Calculated properties

Q: What does SevenNet-0+D3(BJ) (machine-learned potential) give for Cu2MnHfS4 in Fmm2?
A: The atomic volume is 19 Å^3/atom.

When CClN (Pmmn) is measured, the volume is 21.63 Å³/atom (diffraction).
Q: What does rVV10 give for CClN in Imm2, No. 44?
A: The atomic volume is 21 Å^3/atom.

In experiments on C30H18 (C2/c) at ambient pressure, the volume is 10.65 Å³/atom (296 K, diffraction).
Q: What does r2SCAN+D3(BJ) give for C$_{30}$H$_{18}$ in C2/c, No. 15 (at 6 GPa)?
A: The atomic volume is 8 Å^3/atom.

Q: What does PBEsol give for BaPb$_2$Zn in I4/mmm, No. 139 (+1.5% [110] uniaxial strain)?
A: The atomic volume is 29 Å^3/atom.